DFT results

## ordered InP0.2As0.4Sb0.4 (R3m), -1% (0001) biaxial strain
MACE-MPA-0 (machine-learned potential) results
atomic volume: 31.1 Å3/atom

## GaBN2 (P3m1), +0.8% (0001) biaxial strain
PBEsol results
atomic volume: 8.7 Å3/atom

## Ti2ZrMoSi4 (Pm), under uniaxial strain of +2.4% in the [100] direction
MACE-MPA-0 (machine-learned potential) results
atomic volume: 15.5 Å3/atom

## cubic CsO4Cl, under uniaxial strain of +1% in the [110] direction
r2SCAN results
atomic volume: 20.3 Å3/atom
measured: unstrained CsO4Cl (F-43m): volume = 21.01 Å³/atom (diffraction)

## LuGa2AlS6 (R3)
LDA results
atomic volume: 18.6 Å3/atom

## Ag3NiAl4 (R3)
PET-OMat-S (machine-learned potential) results
atomic volume: 15.7 Å3/atom

## ordered GaAs0.25Sb0.75 (R3m)
SevenNet-0 (machine-learned potential) results
atomic volume: 28.4 Å3/atom

## TeI2 (P42/mnm), at 2 GPa
r²SCAN+D3(BJ) results
atomic volume: 42.3 Å3/atom

## ordered InP0.8As0.2 (R3m)
PBE results
atomic volume: 27.1 Å3/atom

## AgRhPtBi (F-43m)
PBEsol results
atomic volume: 17.4 Å3/atom

## WSO6 (P4212)
PET-MAD-S 1.6 (machine-learned potential) results
atomic volume: 13.5 Å3/atom

## Sr2OS (R-3m)
PBEsol results
atomic volume: 21.4 Å3/atom

## Ta3SnSe6 (P63/mcm)
PBE results
atomic volume: 24.4 Å3/atom

## Sc3HfIr8 (R3m)
r2SCAN results
atomic volume: 16.6 Å3/atom

## Ga4AlIn3Sb8 (R3m)
MACE-MPA-0 (machine-learned potential) results
atomic volume: 32.2 Å3/atom

## alpha-Ti (P63/mmc)
revTPSS results
atomic volume: 16.9 Å3/atom
measured: volume = 17.66 Å³/atom (diffraction)

## W4Ag (I4/mmm)
EAM (force field) results
atomic volume: 16.4 Å3/atom

## Sb2SeTe2 (R3m), +0.8% (0001) biaxial strain
PBE+D4 results
atomic volume: 30.2 Å3/atom
measured: unstrained Sb2SeTe2 (R-3m): volume = 30.32 Å³/atom (302 K, diffraction)

## 1T-TiSe2
rev-vdW-DF2 results
atomic volume: 21.4 Å3/atom
measured: volume = 21.80 Å³/atom (diffraction)

## HgGeSe2 (Pmn21)
SCAN results
remark: doubtful: it relaxed to a cell whose proportions differ from the given one's by over 8%
atomic volume: 25.1 Å3/atom

## epsilon-FeSi-type NiSi
PET-MAD-S 1.6 (machine-learned potential) results
atomic volume: 11.2 Å3/atom
measured: NiSi (Pnma): volume = 12.10 Å³/atom (diffraction)

## 1T-PtSe2 (P-3m1), under uniaxial strain of -1% in the [0001] direction
PBE+D3(BJ) results
atomic volume: 19.7 Å3/atom
measured: unstrained PtSe2 (P-3m1): volume = 20.18 Å³/atom (diffraction)

## YSiGeTaO8 (I-4m2)
r2SCAN results
atomic volume: 11.5 Å3/atom

## rock-salt AgBr (Fm-3m), started as P21/m
r²SCAN+D3(BJ)+SOC results
atomic volume: 23.6 Å3/atom
measured: volume = 24.04 Å³/atom (diffraction)

## ordered MgSn0.5Si0.5O3 (R3), under uniaxial strain of +1.2% in the [0001] direction
MACE-MPA-0+D3(BJ) (machine-learned potential) results
atomic volume: 10.2 Å3/atom

## Pb2ZrTiO6 (P4mm), +1.2% biaxial strain in the (001) plane
PBEsol results
atomic volume: 13.5 Å3/atom

## GaPSe3 (R-3)
rev-vdW-DF2 results
atomic volume: 24.0 Å3/atom

## W2CuAl5 (P4/mmm), -1.6% biaxial strain in the (110) plane
PET-MAD-S 1.6 (machine-learned potential) results
atomic volume: 14.1 Å3/atom

## YSc4InN6 (Cm)
PET-OMat-S (machine-learned potential) results
atomic volume: 12.3 Å3/atom

## Cu3Ni5 (I4/mmm)
MACE-MPA-0 (machine-learned potential) results
atomic volume: 11.3 Å3/atom

## ordered Ga0.2Al0.8Sb (Imm2), -0.75% (010) biaxial strain
PET-OMAD-S (machine-learned potential) results
atomic volume: 28.7 Å3/atom

## BiAlO3 (R3m)
MACE-MPA-0+D3(BJ) (machine-learned potential) results
atomic volume: 11.4 Å3/atom